First-principles data

Q: What does PBE give for RuCoPdSi$_{6}$ (Imm2)?
A: The cell volume per atom is 14.5 Å3/atom.

Q: What does MS2 give for Pb3CdSn2Te6 (Cmmm) (remark: doubtful)?
A: The density of electronic states g(E) within roughly 0.4 eV on either side of the Fermi level is 0.097 states/eV per atom.

Q: What does PBE give for Sr2PbSnO6 (C2/m) (+3% biaxial strain in the (001) plane)?
A: The strain-induced change in total energy is 14.47 meV per atom and the average in-plane stress (σ$_{xx}$ + σ$_{yy}$)/2 (tensile > 0) is 5.256 GPa.

Task: estimate the PBE result for Hf3ZrO8 (P-1).
Answer: ΔH$_{f}$ -3.49 eV per atom

Task: estimate the PBEsol result for Ta$_{4}$VC$_{5}$ (R$\bar{3}$m).
Answer: unit-cell edge length a 3.108 Å, c 37.76 Å, volumetric mass density 13.16 g/cm3 and average nearest-neighbor distance ⟨d$_{NN}$⟩ 2.181 Å

Q: What does PBE give for AuIn$_{2}$ (I4/mmm)?
A: The cell volume per atom is 23.8 Å3/atom.
Measurements on AuIn2 (Fm-3m) find a volume of 22.91 Å³/atom (diffraction).

Q: What does MACE-MPA-0 (machine-learned potential) give for Ta$_{3}$SiGe$_{4}$ (P$\bar{4}$3m)?
A: The cell volume per atom is 23.6 Å3/atom.

Task: estimate the PBE result for Ag$_{5}$InSn$_{2}$ (Pmm2) (at 1 GPa).
Answer: cell volume per atom 20.3 Å3/atom

Q: What does PBEsol give for Hf$_{3}$Si$_{3}$N$_{8}$ (Pm) (at the lattice parameters of Ge$_{3}$Si$_{3}$N$_{8}$)?
A: The calculated VBM–CBM gap is 1.30 eV.

Q: What does PBEsol give for CuAu-ordered Al$_{0.5}$In$_{0.5}$As (P$\bar{4}$m2)?
A: The directional harmonic mean hole mass ⟨1/m$_{h}$*⟩⁻¹ is 0.111 mₑ.

Task: estimate the r2SCAN result for a free-standing 2D crystal of ordered In$_{0.75}$Ga$_{0.25}$S (-0.5% in-plane biaxial strain) (remark: doubtful).
Answer: electron affinity (EA) 4.25 eV

Q: What does LDA give for Cu2CdZnO4 (P4/mmm)?
A: The calculated VBM–CBM gap is 0.00 eV.

Task: estimate the PBEsol result for Nb2CN (Cmmm) (+0.75% shear strain between [010] and [001]).
Answer: average nearest-neighbor distance ⟨d$_{NN}$⟩ 2.176 Å, min. Nb–1NN distance 2.137 Å and distance from Nb to its farthest first-shell neighbor 2.272 Å

Task: estimate the SevenNet-l3i5+D3(BJ) (machine-learned potential) result for SrPbTi$_{2}$O$_{6}$ (Amm2).
Answer: softest optical mode frequency at q = 0 (negative if unstable) 60.38 1/cm

Q: What does LDA give for MgH2 (P42/mnm) (at 16 GPa)?
A: The calculated E$_{g}$^dir is 4.597 eV.

Task: estimate the PW91 result for Fe$_{2}$CoAl (P4/mmm).
Answer: net spin moment 1.37 μB per atom

Q: What does PET-OMat-S (machine-learned potential) give for a free-standing 2D crystal of VSnSe$_{4}$ (-2% in-plane uniaxial strain perpendicular to the shortest lattice vector)?
A: The strain-induced change in total energy is 2.521 meV per atom and the σ$_{2D}$ (uniaxial, tensile positive) is -1.032 N/m.

Q: What does PBEsol give for MgTi (R$\bar{3}$m) (remark: without LO-TO splitting)?
A: The highest Γ-point phonon frequency is 269 1/cm.

Task: estimate the PET-OMat-S (machine-learned potential) result for PdPtNi$_{2}$ (R$\bar{3}$m) (remark: without LO-TO splitting).
Answer: highest Γ-point phonon frequency 249 1/cm

Task: estimate the optB86b-vdW result for ordered W$_{0.6}$Mo$_{0.4}$N (Amm2) (+1.6% (100) biaxial strain).
Answer: density of electronic states g(E) within roughly 0.2 eV on either side of the Fermi level 0.535 states/eV per atom

Q: What does PBE give for In$_{4}$BP$_{5}$ (Cm) (+1% (001) biaxial strain)?
A: The strain-induced change in total energy is 1.568 meV per atom and the average in-plane stress (σ$_{xx}$ + σ$_{yy}$)/2 (tensile > 0) is 1.135 GPa.

Q: What does SevenNet-l3i5 (machine-learned potential) give for Sc$_{2}$InN$_{3}$ (Immm) (-3.6% uniaxial strain parallel to [100])?
A: The strain-induced change in total energy is 15.20 meV per atom and the σ (uniaxial, tension positive) is -11.41 GPa.

Task: estimate the PBEsol result for ordered Si$_{0.5}$Ge$_{2.5}$N$_{4}$ (Pm) (+3% (001) biaxial strain).
Answer: cell volume per atom 12.4 Å3/atom

Task: estimate the r2SCAN result for Ag$_{3}$Zn$_{3}$Ge$_{2}$ (Pmm2) (+2.4% biaxial strain in (001), no Poisson relaxation) (remark: doubtful).
Answer: strain-induced change in total energy 10.13 meV per atom